selenium (space group #152), +2% uniaxial strain along [0001], other dimensions held / PBE+D3(BJ) / lowest optical phonon at the zone centre (negative if imaginary): 121.0 cm⁻¹
MgCdTe2 (space group R3m), +1.5% biaxial strain in the (0001) plane / PBEsol / mean electron effective mass: 0.10 m_e
RuNbO4 (space group #14) / r2SCAN / volume: 10.9 Å³/atom
rhombohedral BFO (space group #161), +1.5% biaxial strain in the (0001) plane / MACE-MPA-0 (machine-learned potential) / volume: 13.4 Å³/atom; vs measured: unstrained BiFeO3 (R3c): volume 12.48 Å³/atom (diffraction)
Sn3Se4S2, sheet, +2% uniaxial strain in its plane, at right angles to a shortest lattice vector / HSE06@PBE / ionization energy: 6.80 eV
Ti3NiSi4 (space group #6), +2.25% biaxial strain in the (001) plane / PBEsol / longest distance from Ni to its first shell of neighbours: 2.846 Å / strain normal to the (001) plane: -3.719 %
InScO3 (space group R3m) / vdW-DF-C09 (remark: doubtful) / density of states within about 0.2 eV of the Fermi level: 0.089 states/eV per atom
CsFe2F7 (space group I4/mcm) / PBE+U / lattice constant a: 5.542 Å / lattice constant c: 21.27 Å
Si3GeO8 (space group Pmmm), +1% uniaxial strain along [100] / PBE0@PBE / theoretical smallest direct gap: 6.764 eV
YTi2Pb2Sb (space group #99), at 2 GPa / PBE / lattice constant a: 4.300 Å / lattice constant c: 8.276 Å / density: 7.823 g/cm³ / mean distance to the nearest neighbour: 2.978 Å / mean distance from the Pb site to its first shell of neighbours: 3.095 Å
GeGa2Te4 (space group #166), on the lattice of GeSc2Te4 / r2SCAN+rVV10 / density of states within about 0.2 eV of the Fermi level: 0.525 states/eV per atom
Cs2LiBiBr6 (space group #225), -1% uniaxial strain along [111] / PBEsol / volume: 33.6 Å³/atom